First-principles data

[r²SCAN] In2Al3N5 (R3m): static dielectric constant = 9.8
[OFR2] face-centered tetragonal indium, (100) biaxial strain, ε = -1.5%: density of states within about 0.2 eV of the Fermi level = 0.404 states/eV per atom, mean Fermi velocity = 16.10 10⁵ m/s, Drude plasma energy (mean over directions) = 10.62 eV, resistivity times mean free path, ρλ (mean over directions) = 7.216 10⁻¹⁶ Ω m², mean in-plane stress, positive in tension = -1.120 GPa; vs measured: unstrained In (I4/mmm): plasma energy = 10.9 eV (unrestricted Drude plus two-Lorentz fit)
[PBEsol] VRh2 (Cmcm): computed band gap = 0.00 eV
[LDA] Ti6Ga2N (I4/mmm): computed band gap = 0.00 eV